{"compound": "LiNbO3", "space_group": "C2/c", "method": "DFT-r2SCAN", "lattice constant a [Å]": 5.592, "lattice constant b [Å]": 8.768, "lattice constant c [Å]": 9.817, "density [g/cm³]": 4.088, "mean distance to the nearest neighbour [Å]": 1.937, "β of the conventional cell [°]": 93.43, "experiment": "LiNbO3 (point group 3m, R3c): density 4.7 g/cm³ (single crystal)"}
{"compound": "ordered Ge0.875Si0.125", "space_group": "Amm2", "system": "neutral vacant silicon site, 32 atoms per supercell", "method": "DFT-PBEsol", "mean outward shift of the defect site's first shell of neighbours [Å]": -0.350, "largest shift of a host atom [Å]": 0.384}
{"compound": "Li2CuW2O8", "space_group": "P-1", "method": "DFT-r2SCAN", "volume [Å³ per atom]": 10.7, "experiment": "volume 10.64 Å³/atom (diffraction)"}
{"compound": "Hf2Zr2Se4Te3S", "system": "nanosheet", "method": "DFT-PBEsol", "remark": "doubtful: the cell and its end members may not have kept one structure", "energy of mixing from Hf4Se4Te3S and Zr4Se4Te3S as such sheets [meV/atom]": -1.547}
{"compound": "nickel monoaluminide", "space_group": "R-3m", "method": "DFT-PBEsol", "density of states within about 0.4 eV of the Fermi level [states/eV per atom]": 0.489}
{"compound": "PtTe", "space_group": "R-3m", "system": "neutral platinum antisite on the tellurium site, 28-site supercell, μ_Pt at the Pt-rich limit", "method": "PET-OMat-S (machine-learned potential)", "formation energy [eV]": 1.48}
{"compound": "(100)-oriented ordered Sn0.5Si0.5O2 surface", "space_group": "Pmn21", "system": "7.5 Å thick film", "method": "DFT-PBE", "ionization energy [eV]": 6.48}
{"compound": "Bi2FeRuO6", "space_group": "R3", "method": "DFT-PBE", "density of states within about 0.4 eV of the Fermi level [states/eV per atom]": 0.666, "spin polarisation near the Fermi level [%]": -20.63, "largest spin moment on one atom [μB]": 3.681}
{"compound": "Hf2GeSiO8", "space_group": "C2", "system": "Ta substituting for Hf (site 2 of 2), 1 in 4", "method": "mBJ", "net spin moment of the cell [μB]": 1, "largest spin moment on one atom [μB]": 0.845}
{"compound": "(11-20)-oriented ordered ZnS0.5Te0.5 surface", "space_group": "P3m1", "system": "8.1 Å thick film", "method": "DFT-PBE", "electron affinity [eV]": 3.41}
{"compound": "(110)-oriented ordered SrSe0.5S0.5 surface", "space_group": "P4/mmm", "system": "9.3 Å thick film", "method": "DFT-PBE", "surface energy [J/m²]": 0.35}
{"compound": "(11-20)-oriented Cd3S2Se surface", "space_group": "P3m1", "system": "6.4 Å thick film", "method": "DFT-PBE", "surface energy [J/m²]": 0.34}
{"compound": "wurtzite GaN", "space_group": "P63mc", "system": "(10-10) surface, 11.2 Å film", "method": "DFT (LDA)", "ionization energy [eV]": 6.04, "experiment": "GaN (P63mc): ionisation energy 7.5 eV (p-type; sum of electron affinity and band gap)"}
{"compound": "2H-molybdenum(IV) selenide", "method": "GFN1-xTB (tight binding)", "remark": "doubtful: it relaxed to a cell whose proportions differ from the given one's by over 8%", "computed widest gap near the Fermi level [eV]": 1.031, "computed gap between filled and empty levels [eV]": 1.031, "experiment": "band gap 1.1 eV (2H, bulk, indirect)"}
{"compound": "nickel monotelluride", "space_group": "R-3m", "system": "nanosheet, 1-layer-thick film", "method": "DFT (LDA)", "cleavage energy [J/m²]": 0.70}
{"compound": "Sn2GeSe6", "space_group": "R-3", "system": "sheet, 1 layer", "method": "MS2", "electron affinity [eV]": 5.30}
{"compound": "rock-salt ZnO", "space_group": "Fm-3m", "method": "DFT-PBE", "volume [Å³ per atom]": 10.2, "experiment": "ZnO (P63mc): volume 11.90 Å³/atom (293 K, diffraction)"}
{"compound": "InSb3Te6", "space_group": "R3m", "system": "arsenic-on-tellurium substitution (site 2 of 6), substitution level 1/24", "method": "r²SCAN+D3(BJ)", "substitution energy [eV]": 0.57}
{"compound": "FeNiS2", "system": "sheet", "method": "DFT-PBE", "remark": "doubtful: the cell and its end members may not have kept one structure", "energy of mixing from FeS and NiS as such sheets [meV/atom]": -0.283}
{"compound": "(100)-oriented MnP-type palladium monosilicide surface", "space_group": "Pnma", "system": "13.9 Å thick film", "method": "DFT-r2SCAN", "density of states within about 0.2 eV of the Fermi level [states/eV per atom]": 0.357}
{"compound": "(100)-oriented ordered Sn0.25Ge0.75 surface", "space_group": "Pmn21", "system": "hydrogen-terminated film, 4.2 Å thick", "method": "DFT-PBE", "electron affinity [eV]": 2.92}
{"compound": "VNbC2", "space_group": "R-3m", "system": "neutral oxygen interstitial, 28 atoms per supercell", "method": "DFT-PBEsol", "density of states within about 0.4 eV of the Fermi level [states/eV per atom]": 0.415}
{"compound": "GaAlAsSb", "space_group": "P3m1", "system": "Cd substituting for Al, 1 in 9", "method": "PW91", "remark": "doubtful: it includes the strain energy of another functional's geometry", "substitution energy [eV]": 0.98}
{"compound": "ordered In0.5Al0.5As", "space_group": "P-3m1", "system": "cadmium-on-aluminum substitution, substitution level 1/9", "method": "DFT-PBEsol", "density of states within about 0.4 eV of the Fermi level [states/eV per atom]": 0.405}